Within DFT (PBEsol), PtPdSe2S2 [P21/c] (+1.6% biaxial strain in the (001) plane) is found to have a harmonic mean of the directional hole effective masses of 0.717 m_e, an E_strained − E_unstrained of 3.713 meV atom⁻¹ and an average in-plane normal stress (+ tensile, − compressive) of 1.813 GPa.

Within PET-OMat-S (machine-learned potential), V6SnSb [Pm-3] (+2% biaxial strain in the (110) plane, other dimensions held) is found to have an E_strained − E_unstrained of 11.88 meV atom⁻¹ and an average in-plane normal stress (+ tensile, − compressive) of 6.046 GPa.

BaMg2P2 [P-3m1] ((10-10) biaxial strain, ε = +2.4%) was studied in HSE06@PBE, where its computed band-gap energy equals 1.6 eV.

YLuSi2O7 [C2] (3 GPa) was studied in DFT (PBEsol), where its lowest zone-center optical phonon frequency (negative if imaginary) equals 98.63 cm-1, its mean electronic dielectric constant ε∞ equals 3.314 and its mean long-wavelength refractive index equals 1.820.

La4NiCo2O10 [I4/mmm] was studied in PBE+U, where its lattice parameter a equals 3.849 Å and its unit-cell edge length c equals 27.91 Å.

Within DFT (PBEsol), Pb2SnRuO6 [P4/mmm] (9 GPa) is found to have a volume per atom of 12 Å³/atom.

Within hybrid DFT (HSE06), silicon phosphide [C2/m] (same cell size and shape as GeP) is found to have a computed minimum direct energy gap of 1.230 eV. Experiment gives unstrained SiP (Cmc21) a band gap of 1.71 eV.

SnSi6C7 [R3m] ((0001) biaxial strain, ε = +1%) was studied in DFT (PBEsol), where its volume per atom equals 11 Å³/atom.

Within DFT (PBE), ordered Ta0.25Nb0.75O2 [C2/m] is found to have a volume per atom of 12 Å³/atom.

B3N2P [P-6m2] was studied in GFN1-xTB (tight binding) (remark: doubtful: it relaxed to a cell whose proportions differ from the given one's by over 8%), where its volume per atom equals 11 Å³/atom.

Mo2CoNi2 [I4mm] was studied in DFT (PBEsol), where its volume per atom equals 12 Å³/atom.

tantalum dioxyfluoride [P4_2/mmc] (4.5 GPa) was studied in PET-MAD-S 1.6+D3(BJ) (machine-learned potential), where its volume per atom equals 15 Å³/atom.

Within PBE+D3, hexagonal indium nitride ((0001) biaxial strain, ε = +0.5%) is found to have an E_strained − E_unstrained of 0.591 meV atom⁻¹ and an average in-plane normal stress (+ tensile, − compressive) of 1.171 GPa.

Within DFT (LDA), a sheet of V2S3Se is found to have a N(E) within ~0.2 eV of EF of 0.924 states/eV per atom, a spin polarization near EF of -11.41 % and a highest spin magnetic moment among all atomic sites of 0.323 μ_B.

Al5P2As3 [Imm2] was studied in DFT (PBEsol), where its volume per atom equals 22 Å³/atom.

Zn3SSe2 [I-4m2] (-1% uniaxial deformation along [001]) was studied in Stillinger-Weber (force field), where its E_strained − E_unstrained equals 0.467 meV atom⁻¹ and its uniaxial stress (tension positive) equals -0.685 GPa.